Calculations on SnC [P63mc, No. 186] with PET-MAD-S 1.6 (machine-learned potential) yield a volume per atom of 16.1 Å³ per atom. Calculations on 10H-SiC [P3m1, No. 156] with DFT (PBEsol) yield a computed bandgap of 1.90 eV. Experimentally, SiC (4H, P63mc) has a band gap of 3.26 eV (below 5 K). With DFT (PBEsol), we obtain for ZnIn2Te4 [I-4] (at 1.5 GPa) a computed E_g (direct) of 0.901 eV. In the lab, ZnIn2Te4 (I-4) at ambient pressure shows a smallest direct gap of 1.87 eV (reflectivity). Calculations on MgZn4S3Se2 [R3m, No. 160] with DFT (PBEsol) yield a conduction-band effective mass of 0.15 m_e. With DFT-LDA, we obtain for CuGaF2Cl2 [P4mm, No. 99] (lattice parameters set to CuInF2Cl2 values) (remark: doubtful: it relaxed to a cell whose proportions differ from the given one's by over 8%) a density of states N(E) averaged over approximately E_F ± 0.2 eV of 0.281 states/eV per atom. With DFT (PBEsol), we obtain for theta-TaN [P-6m2] (+0.8% uniaxial strain along [1-100]) a unit-cell parameter a of 2.942 Å, a unit cell dimension c of 2.870 Å, a calculated density of 15.12 g/cm^3, an avg. NN distance r_NN of 2.218 Å, a shortest Ta–X distance (X in the first shell) of 2.218 Å and a distance from tantalum to the furthest atom in its first coordination sphere of 2.226 Å. In experiments on unstrained TaN (P-6m2), a = 2.94, c = 2.89 Å (single crystal, single-crystal XRD). In experiments on unstrained TaN (hexagonal, P-62m), the density is 14.36 g/cm³ (theoretical density). With DFT (PBEsol), we obtain for Sn4As3 [R-3m, No. 166] (under uniaxial strain of +1.2% in the [1-100] direction) a volume per atom of 24.8 Å³ per atom. Measurements on unstrained Sn4As3 (R-3m) find a volume of 24.76 Å³/atom (diffraction). With DFT (PBE), we obtain for YScAlN3 [Imm2] (at 4 GPa) a volume per atom of 11.5 Å³ per atom.